Calculated properties

* scrutinyite-type SnO$_{2}$: PBE lattice constant a 4.778 Å, lattice constant b 5.811 Å, lattice constant c 5.293 Å, density 6.812 g/cm³, mean distance to the nearest neighbour 2.059 Å, shortest distance between two atoms 2.059 Å; vs experimental value: a = 4.714, b = 5.727, c = 5.214 Å (powder, X-ray diffraction, on the paper's own axes); SnO2 (cassiterite, P42/mnm): density = 7 g/cm³ (synthetic)
* orthorhombic Zr$_{3}$TiN$_{2}$ (space group Amm2), Sc replacing Zr ($\mathrm{Sc_{Zr}}$) (site 2 of 2), 1/12 substitution: PBE lattice constant a 3.240 Å, lattice constant b 7.676 Å, lattice constant c 7.335 Å, mean distance from the doped site to its 3 nearest neighbours 2.249 Å, change in volume per atom -0.260 %
* 6R-CaSi$_{2}$, Ga replacing Si ($\mathrm{Ga_{Si}}$) (site 1 of 2), 1/16 substitution: PBEsol lattice constant a 3.871 Å, lattice constant c 29.80 Å, mean distance from the doped site to its 3 nearest neighbours 2.396 Å, change in volume per atom 0.746 %
* wurtzite ZnO (space group P6$_{3}$mc), Mn replacing Zn ($\mathrm{Mn_{Zn}}$), 1/18 substitution: PBEsol lattice constant a 3.241 Å, lattice constant c 5.239 Å, mean distance from the doped site to its 4 nearest neighbours 2.011 Å, change in volume per atom 0.488 %
* NiTe, slab model of the (10$\bar{1}$0) surface, with a thickness of about 10 Å: PBEsol lattice constant a 3.963 Å, lattice constant b 5.175 Å, mean distance to the nearest neighbour 2.564 Å, height between the outermost atoms 8.992 Å
* orthorhombic AgCuAl (space group Imm2): PBEsol lattice constant a 3.022 Å, lattice constant b 3.236 Å, lattice constant c 8.663 Å
* rhombohedral SbVC$_{2}$ (space group R3m): PBE+D3(BJ) lattice constant a 3.274 Å, lattice constant c 20.65 Å, density 5.114 g/cm³, mean distance to the nearest neighbour 1.999 Å, mean spacing of the layers 6.882 Å
* α-GeSe (space group Pnma): rev-vdW-DF2 lattice constant a 11.13 Å, lattice constant b 3.905 Å, lattice constant c 4.350 Å, density 5.328 g/cm³, mean distance to the nearest neighbour 2.576 Å, mean spacing of the layers 5.563 Å; vs experimental value: a = 10.828, b = 3.834, c = 4.382 Å (orthorhombic Pnma, 300 K, Pnma setting, powder XRD, on the paper's own axes), density = 5.6 g/cm³ (orthorhombic, 298 K)
* rhombohedral Ni$_{2}$Al$_{5}$ (space group R$\bar{3}$m), Si replacing Al ($\mathrm{Si_{Al}}$) (site 2 of 3), 1/20 substitution: PBEsol lattice constant a 2.812 Å, lattice constant c 42.43 Å, change in volume per atom -0.614 %
* rhombohedral TiTa$_{3}$C$_{3}$ (space group R3m): LDA lattice constant a 3.072 Å, lattice constant c 29.79 Å, density 12.82 g/cm³, mean distance to the nearest neighbour 2.141 Å, shortest distance between two atoms 2.123 Å
* rhombohedral BaTiO3 (space group R3m), V substituting for Ti, 1 in 7: PBE lattice constant a 5.733 Å, lattice constant c 7.070 Å, mean distance from the doped site to its 3 nearest neighbours 1.844 Å, change in volume per atom -0.907 %
* monoclinic WP$_{2}$: PBE lattice constant a 8.534 Å, lattice constant b 3.190 Å, lattice constant c 7.510 Å, density 9.147 g/cm³, mean distance to the nearest neighbour 2.399 Å, β of the conventional cell 119.2 °; vs experimental value: a = 8.49, b = 3.162, c = 7.456 Å (alpha, monoclinic OsGe2-type, single crystal, single-crystal X-ray diffraction, on the paper's own axes), density = 9.3 g/cm³ (α)
* BaSrRh4Ge4 (space group C2/m): PBEsol lattice constant a 11.86 Å, lattice constant b 4.179 Å, lattice constant c 8.366 Å
* SrIrP (space group P213), As substituting for P, 12.5% As: PBEsol lattice constant a 6.334 Å, mean distance from the doped site to its 3 nearest neighbours 2.393 Å, change in volume per atom 1.218 %
* tetragonal CdZn$_{4}$S$_{5}$ (space group I$\bar{4}$m2): PBE lattice constant a 3.904 Å, lattice constant c 27.87 Å, density 4.177 g/cm³, mean distance to the nearest neighbour 2.381 Å, shortest distance between two atoms 2.361 Å
* MgZnSn2O6 (space group R3): PBE lattice constant a 5.350 Å, lattice constant c 14.30 Å, density 5.943 g/cm³, mean distance to the nearest neighbour 2.060 Å, mean distance from Sn to its 6 nearest neighbours 2.109 Å